Computed values

Within r2SCAN, CaSnF6 (space group C2/m) is found to have an ε(0) of 4.

Within PBEsol, tetragonal Ag2Al3CuW2 (space group P4mm, No. 99) is found to have a B0 of 164 GPa.

Within HSE06, η-Mn3N2 (space group I4/mmm) (-1.6% uniaxial strain along [001]) is found to have an electronic density of states near the Fermi level (within about 0.4 eV) of 0.152 states/eV per atom, a maximum local spin moment of 3.900 μB, an E(ε) − E(0) of 3.202 meV atom⁻¹ and a uniaxial stress (+ tensile, − compressive) of -5.605 GPa. Measurements on unstrained Mn3N2 (I4/mmm) find an ordered moment of 3.4 μB (for Mn, 11 K, neutron powder diffraction).

zinc-blende CdS ([001] axis strained by +1%, remaining dimensions unchanged) was studied in HSE06, where its calculated minimum direct energy gap equals 1.862 eV. Experimentally, unstrained CdS (zincblende, F-43m) has a band gap of 2.4 eV (300 K, direct).

cubic PtRu3 (space group Pm-3m, No. 221) (constrained to the Fe3Pt lattice) was studied in PBEsol (remark: without LO-TO splitting), where its highest Γ-point phonon frequency equals 262 cm-1.

Within WC, BaSrTe2 (space group P4/mmm) (-2% uniaxial strain along [001]) is found to have an E(ε) − E(0) of 4.511 meV atom⁻¹ and a uniaxial stress (+ tensile, − compressive) of -1.943 GPa.

Within r2SCAN, MgLuAlO4 (space group Imma) (remark: without LO-TO splitting) is found to have a highest Γ-point phonon frequency of 675 cm-1.

Pd3Cu (space group P63/mmc) was studied in PET-MAD-S 1.6 (machine-learned potential) (remark: without LO-TO splitting), where its highest Γ-point phonon frequency equals 242 cm-1.

Within rVV10, triclinic Br2NiSe6 (space group P-1, No. 2) is found to have a calculated minimum direct energy gap of 0.413 eV.

Within HSE06, trigonal Mo4NbTa (space group P-3m1, No. 164) is found to have a calculated electronic band gap of 0.0 eV.

tetragonal B5N4P (space group I-4, No. 82) was studied in PBEsol, where its elastic tensor component C13 equals 152.9 GPa, its elastic tensor component C33 equals 623.6 GPa, its elastic tensor component C44 equals 339.5 GPa, its Voigt-Reuss-Hill Poisson ratio ν_VRH equals 0.140, its empirical Vickers hardness estimate equals 44.11 GPa and its aggregate compressional wave velocity VP equals 14.37 km s⁻¹.

monoclinic Mg3SSeTe (space group Cm, No. 8) was studied in SevenNet-0 (machine-learned potential), where its average volume per atom equals 28 Å³ per atom.